Computed values

Crystal & Space group & System & Functional & Computed E$_{gap}$ [eV] & expt. \\
\hline
Ir5Au & P4/mmm & - & DFT-PBEsol & 0.00 & - \\
BiAlCd$_{2}$O$_{6}$ & R3 & - & DFT (r2SCAN) & 1.26 & - \\
Bi$_{2}$Ca$_{3}$Se$_{6}$ & R$\bar{3}$m & - & DD-r²SCANH & 1.77 & - \\
MgGa2PbN4 & Pmm2 & on the lattice of MgGa2SnN4 & hybrid DFT (HSE06) & 1.22 & - \\
Sn$_{2}$CaTe$_{3}$ & Immm & same cell size and shape as CaPb$_{2}$Te$_{3}$ & hybrid DFT (HSE06) & 0.93 & - \\
Ni2AgCuIn2 & P3m1 & -1% biaxial strain in the (11-20) plane & DFT (LDA) & 0.00 & - \\
PdNiVTi$_{5}$ & Pmm2 & - & r²SCAN+SOC & 0.00 & - \\
TeBiI & P3m1 & - & DD-RSH-CAM & 1.74 & band gap = 0.36 eV (trigonal polar layered, optical spectroscopy) \\
InSCl & P2$_{1}$/m & - & DFT (LDA) & 1.98 & - \\
B4 MgSe & - & +1% (0001) biaxial strain & GW (G0W0@r²SCAN) & 4.36 & unstrained MgSe (zinc blende, F-43m): band gap = 4.05 eV (300 K) \\
scheelite-type VYO$_{4}$ & - & -2% (100) biaxial strain & hybrid DFT (HSE06) & 4.30 & unstrained VYO4 (zircon, I41/amd): band gap = 3.8 eV (single crystal, optical absorption and reflectance) \\
AlHfSi & P3$_{2}$12 & - & DFT (LDA) & 0.00 & - \\
InTe & R3m & - & HSE06+D3(BJ) & 0.98 & InTe (tetragonal TlSe-type, I4/mcm): band gap = 0.4 eV (77 K, scanning tunnelling spectroscopy) \\
Nb3Co2Cu & P-3m1 & -2% uniaxial strain along [11-20] & DFT-PBEsol & 0.00 & - \\
Cr$_{4}$NbSc & F$\bar{4}$3m & - & DFT (r2SCAN) & 0.00 & - \\
Cu$_{2}$InLaO$_{4}$ & P$\bar{3}$m1 & same cell size and shape as LaYCu$_{2}$O$_{4}$ & GW (G0W0@r²SCAN) & 1.26 & - \\
CaIrO3-type MgSiO$_{3}$ & - & uniaxial [010] strain of -1% & hybrid DFT (HSE06) & 7.10 & unstrained MgSiO3 (enstatite, Pbca): band gap = 8.8 eV (300 K, normal-incidence specular reflectance) \\
tetragonal Cu₂MgSiTe₄ & I4̄2m & - & optB88-vdW & 0.46 & - \\
Ge$_{2}$TeS$_{2}$ & Cc & - & hybrid DFT (HSE06) & 2.20 & - \\
In$_{2}$Ni & Fm$\bar{3}$m & same cell size and shape as PdIn$_{2}$ & DFT (LDA) & 0.00 & - \\
GaCo$_{2}$Ru & Fm$\bar{3}$m & same cell size and shape as FeCo$_{2}$Ga & WC & 0.00 & - \\
Zn$_{2}$ZrMg & P4/mmm & - & hybrid DFT (HSE06) & 0.00 & - \\
ZnCu$_{2}$SiS$_{4}$ & Pc & uniaxial [100] strain of +2% & WC & 1.46 & unstrained ZnCu2SiS4 (phase not stated): optical gap = 3.25 eV (300 K, unpolarized light, optical absorption) \\
TaAs & I41md & at 8 GPa & mBJ & 0.00 & - \\
MgBaSe$_{2}$ & Cmcm & - & HSE03 & 2.63 & - \\
damiaoite (In$_{2}$Pt) & - & - & SOGGA & 0.00 & - \\
ordered W$_{0.5}$Mo$_{0.5}$ & C2/m & - & DFT (r2SCAN) & 0.00 & - \\
pyrite-type PtBi2 & Pa-3 & - & HISS & 0.00 & band gap = 0 eV (a metal, no gap) \\
Ga$_{3}$AuLa & I4mm & same cell size and shape as LaNiGa$_{3}$ & AM05 & 0.00 & - \\
InKO$_{2}$ & P6$_{3}$/mmc & - & hybrid DFT (HSE06) & 3.70 & - \\
GaNaFr$_{2}$F$_{6}$ & Fm$\bar{3}$m & - & r²SCANh & 7.57 & - \\
Al$_{4}$Zn$_{2}$PdNiEu$_{2}$ & Amm2 & - & DFT-PBEsol & 0.00 & - \\